DFT results

[PBE0@PBE] Ga2AlN3 in Cm: calculated smallest direct gap = 4.343 eV; vs measured: Ga2AlN3 (alloy, P63mc): band gap = 4.09 eV (film, photoluminescence peak)